Computed values

γ-silicon nitride; rev-vdW-DF2; formation energy: -1.09 eV/atom [experiment: formation enthalpy -776 kJ/mol, or -1.149 eV/atom (powder, oxide melt drop solution calorimetry)]
cubic thallous iodide; B3LYP; formation energy: -0.77 eV/atom [experiment: TlI (Cmcm): formation enthalpy -29.7 kcal/mol (298 K)]
β-digallium triselenide in Cc; rev-vdW-DF2; formation energy: -0.56 eV/atom [experiment: Ga2Se3 (phase not stated): formation enthalpy -406 kJ/mol]
BaMnF₄ (barium manganese fluoride) in Cmc2₁; rev-vdW-DF2; formation energy: -3.23 eV/atom
MgB₄ (magnesium tetraboride) in Pnma; PET-OMATPES (a learned potential that was trained on r2SCAN), at its own relaxed structure and not DFT's; formation energy: -0.15 eV/atom [experiment: formation enthalpy -105.02 kJ/mol, or -0.21769 eV/atom (powder, 298.15 K, equilibrium pressure)]
Mg3Cd in P63/mmc; r2SCAN+D4; formation energy: -0.07 eV/atom [experiment: formation enthalpy -22.6 kJ/mol for Mg3Cd, or -0.0585 eV/atom (DO19)]
ReB₄ (rhenium tetraboride) in P6₃/mmc; r2SCAN; formation energy: -0.20 eV/atom
CuAl2-type NiZr₂; MACE-MPA-0 (a learned potential that was trained on PBE), at its own relaxed structure and not DFT's; formation energy: -0.33 eV/atom [experiment: formation enthalpy -112 kJ/mol, or -0.386 eV/atom (powder, calorimetry)]